DFT results

We ran DFT-PBE on TiMoN (space group I41md) (-1.6% biaxial strain in the (001) plane) and found that its DOS within ~0.2 eV of E$_F$ is 0.892 states/eV per atom, its strain energy is 8.322 meV/atom and its average in-plane normal stress (+ tensile, − compressive) is -6.815 GPa. When AlB2-type TaB$_2$ is calculated with DFT-PBE, the DOS within ~0.2 eV of E$_F$ is 0.344 states/eV per atom and the mean carrier speed at the Fermi energy is 8.546 10⁵ m/s. We ran PBE+D3(BJ) on rock-salt NaI and found that its volume per atom is 32.2 Å³/atom. Measurements on it find a volume of 33.90 Å³/atom (diffraction). We ran rigid-ion Morse (force field) on Ba$_2$SrTi$_3$O$_9$ (space group P4/mmm) (ε_[001] = -0.5%, uniaxial) and found that its volume per atom is 12.6 Å³/atom. When dhcp Cu is calculated with DFT-PBE, the lowest zone-center optical phonon frequency (negative if imaginary) is 74.68 cm-1. We ran RPBE on ordered Nb$_{0.5}$Ta$_{0.5}$CrN (space group P4mm) (remark: doubtful: it includes the strain energy of another functional's geometry) and found that its formation energy per atom is -0.64 eV atom⁻¹. When FePt$_3$Pd$_2$ (space group Pmmm) (same cell size and shape as FePt$_3$Ni$_2$) is calculated with DFT-PBE, the average nearest-neighbor distance is 2.643 Å and the average Pd-site bond length (12 nearest neighbors) is 2.697 Å. When Ni$_7$ZnO$_8$ (space group Amm2) is calculated with DFT-r2SCAN, the maximum site-projected spin moment is 1.660 μB. We ran PET-OMat-S (machine-learned potential) on Au4InAgSn6 (space group P3m1) and found that its volume per atom is 24.8 Å³/atom. When Au$_4$NCl (space group I$\bar{4}$m2) (pressurized to 16 GPa) is calculated with DFT-r2SCAN, the cell parameter a is 6.853 Å, the lattice parameter c is 4.215 Å, the density ρ is 14.05 g cm⁻³, the average nearest-neighbor distance is 2.150 Å, the min. Cl–1NN distance is 2.606 Å and the longest Cl bond length in the first coordination shell is 2.606 Å. When beta-NiMn (pressurized to 20 GPa) is calculated with rSCAN, the magnetization M is 2.26 μB per atom. When ε-FeSi (biaxially strained by -2% in the (111) plane) is calculated with r2SCAN+rVV10, the strain energy is 15.62 meV/atom and the average in-plane normal stress (+ tensile, − compressive) is -12.04 GPa. We ran DFT-PBE on ordered Sc$_{0.5}$Ga$_{0.5}$N (space group R3m) (same cell size and shape as InGaN$_2$) (remark: without LO-TO splitting) and found that its maximum zone-center phonon frequency (no LO-TO splitting) is 582 cm-1. When a 2D sheet of NiSe (biaxial strain ε$_∥$ = +2%) is calculated with DFT-PBE, the electron work function is 4.68 eV. When VPtNi (space group C2/c) is calculated with SevenNet-0 (machine-learned potential), the volume per atom is 13.0 Å³/atom. We ran DFT-PBE on In$_3$Na$_5$O$_4$ (space group Fmmm) and found that its density ρ is 4.041 g cm⁻³, its average nearest-neighbor distance is 2.312 Å, its cell parameter a is 9.406 Å, its unit-cell edge length b is 9.489 Å, its lattice parameter c is 9.639 Å and its average Na-site bond length (2 nearest neighbors) is 2.394 Å. We ran AM05 on beta-BiI (starting from C2/m structure 1) (remark: doubtful: it includes the strain energy of another functional's geometry) and found that its formation energy per atom is -0.43 eV atom⁻¹. Experimentally, BiI (C2/m) has a formation enthalpy of -13.33 kcal/mol (298 K). When LuAu3Al7 (space group R-3c) (+1% uniaxial strain along [11-20]) is calculated with DFT-r2SCAN, the cell parameter a is 8.013 Å, the lattice parameter c is 20.86 Å, the density ρ is 8.148 g cm⁻³, the average nearest-neighbor distance is 2.629 Å, the min. Lu–1NN distance is 3.213 Å and the longest Lu bond length in the first coordination shell is 3.372 Å. Measurements on unstrained LuAu3Al7 (R-3c) find a = 7.991, c = 20.913 Å (diffraction). When Ni$_4$MnCu$_3$ (space group I4/mmm) is calculated with WC, the theoretical electronic band gap is 0.00 eV. We ran GFN1-xTB (tight binding) on 27R-SiC (ε_[11$\bar{2}$0] = +0.8%, uniaxial) and found that its harmonic average of the effective mass of holes over crystal directions is 0.931 m_0. Experiment gives unstrained SiC (6H, P63mc) a hole mass of 1 m_e. When ordered Hf$_{0.5}$Zr$_{0.5}$N (space group P4/mmm) (ε_[100] = +2%, uniaxial) is calculated with rev-vdW-DF2 (remark: without LO-TO splitting), the maximum zone-center phonon frequency (no LO-TO splitting) is 523 cm-1. When ordered Ge$_{0.125}$Si$_{0.875}$ (space group Pm) (uniaxial strain ∥ [001]: +2.4%, transverse dimensions constant) is calculated with Tersoff (force field), the strain energy is 6.097 meV/atom and the uniaxial stress σ (positive in tension) is 3.958 GPa. When Fe2Co (space group R32) is calculated with DFT-PBEsol, the cell parameter a is 4.198 Å, the lattice parameter c is 11.56 Å, the density ρ is 9.636 g cm⁻³, the average nearest-neighbor distance is 2.381 Å, the min. Fe–1NN distance is 2.380 Å and the longest Fe bond length in the first coordination shell is 2.426 Å. When RbK2Mn2F7 (space group I4/mmm, No. 139) (+1.5% biaxial strain parallel to (001)) is calculated with DFT-r2SCAN (remark: not the ground state), the maximum site-projected spin moment is 4.183 μB, the strain energy is 2.237 meV/atom and the average in-plane normal stress (+ tensile, − compressive) is 1.470 GPa. When ordered K$_{0.5}$Rb$_{0.5}$H (space group P4/mmm) is calculated with DFT-r2SCAN, the volume per atom is 20.9 Å³/atom. We ran DFT-PBE on CsH$_2$SbO$_4$ (space group P2$_1$) (biaxially strained by -2.25% in the (001) plane) and found that its cell parameter a is 5.046 Å, its unit-cell edge length b is 6.865 Å, its lattice parameter c is 8.632 Å, its density ρ is 3.664 g cm⁻³, its average nearest-neighbor distance is 1.518 Å and its min. Sb–1NN distance is 1.881 Å. When hexagonal diamond Si (space group P63/mmc) is calculated with rSCAN (remark: without LO-TO splitting), the maximum zone-center phonon frequency (no LO-TO splitting) is 514 cm-1. As measured, it has a highest zone-centre phonon of 516 cm⁻¹ (4-layer polytype, powder, Raman at room temperature). We ran DFT (LDA) on ordered Hf$_{0.75}$Zr$_{0.25}$Se$_2$ (space group P$\bar{1}$) (remark: doubtful: it includes the strain energy of another functional's geometry) and found that its formation energy per atom is -1.37 eV atom⁻¹. We ran WC on Ni2Cu3Al (space group Pm) and found that its magnetization M is 0.08 μB per atom. We ran SevenNet-0 (machine-learned potential) on Ti$_6$GaBSb (space group P$\bar{6}$) (pressurized to 12 GPa) and found that its volume per atom is 14.9 Å³/atom. We ran HSE06@PBE on beta-Y$_2$Si$_2$O$_7$ (space group C2/m) and found that its theoretical electronic band gap is 6.64 eV. We ran DFT-r2SCAN on lithium niobite (LiNbO$_2$) (pressurized to 1.5 GPa) and found that its volume per atom is 9.4 Å³/atom. Experimentally, LiNbO2 (P63/mmc) at ambient pressure has a volume of 9.66 Å³/atom (diffraction).